Computed values

Zr₃AgZn₂ (P4/mmm), neutral Zn vacancy (V_Zn), 24-atom supercell, referenced to the pure elements / HSE06 (remark: doubtful: it includes the strain energy of another functional's geometry) / defect formation energy 1.98 eV
hexagonal close-packed Ni / PBEsol / density of states within about 0.4 eV of the Fermi level 1.622 states/eV per atom / spin polarisation near the Fermi level -71.66 % / largest spin moment on one atom 0.673 μB [observed: Ni (Fm-3m): ordered moment 0.6 μB (for Ni, reduced to saturation at 0 K)]
Mo₃B₂ (P4/mbm) / r2SCAN+SOC / density of states within about 0.4 eV of the Fermi level 0.486 states/eV per atom
LaFeO₃ (R-3c) / PBEsol / net moment 0.58 μB per atom [observed: LaFeO3 (orthorhombic perovskite, Pnma): saturation moment per atom 0.0088 μB (single crystal, in a saturating field, weak ferromagnetic moment of canted antiferromagnet)]